Computed values

compound	space group	theory	remark	highest phonon wavenumber at q = 0 (without LO–TO splitting) [cm^-1]	lab value
trigonal Li$_{4}$H$_{3}$F	P3m1, No. 156	r2SCAN	without LO-TO splitting	1114	-
orthorhombic CdP$_{2}$	-	r2SCAN+rVV10	without LO-TO splitting	467	CdP2 (P43212): highest zone-centre phonon = 465.7 cm⁻¹ (single crystal, infrared reflectance)
Hf3GeO8	I-42m	r2SCAN	without LO-TO splitting	771	-
orthorhombic MoLuN$_{3}$	Pna2$_{1}$, No. 33	r2SCAN+rVV10	without LO-TO splitting	928	-
Li2B4O7	I41cd	r2SCAN	without LO-TO splitting	1506	highest zone-centre phonon = 1428 cm⁻¹ (Raman scattering)
tetragonal BaSnF4	-	r2SCAN+rVV10	without LO-TO splitting	457	highest zone-centre phonon = 467 cm⁻¹ (powder, Raman at ambient pressure)
α-CaSiN$_{2}$	-	r2SCAN	without LO-TO splitting	1025	-
monoclinic RbGeF$_{3}$	P2$_{1}$/m, No. 11	r2SCAN	without LO-TO splitting	566	-
orthorhombic AlHgS$_{2}$	Pbam, No. 55	r2SCAN+rVV10	without LO-TO splitting	533	-
orthorhombic B$_{2}$O$_{3}$	Fdd2, No. 43	r2SCAN	without LO-TO splitting	1533	-
SrO2	I4/mmm	r2SCAN	without LO-TO splitting	933	highest zone-centre phonon = 865 cm⁻¹ (powder, Raman)
monoclinic Ca$_{2}$CN$_{2}$F$_{2}$	C2/m, No. 12	HSE06	without LO-TO splitting	2090	-
monoclinic S$_{2}$I$_{2}$	C2, No. 5	r2SCAN	without LO-TO splitting	494	-
tetragonal RhCuRb$_{2}$Br$_{6}$	I4/m, No. 87	r2SCAN+rVV10	without LO-TO splitting	223	-
monoclinic KB$_{3}$O$_{5}$	Cm, No. 8	r2SCAN+rVV10	without LO-TO splitting	1467	-
trigonal Li$_{3}$LuB$_{2}$O$_{6}$	P$\bar{3}$, No. 147	HSE06	without LO-TO splitting	1261	-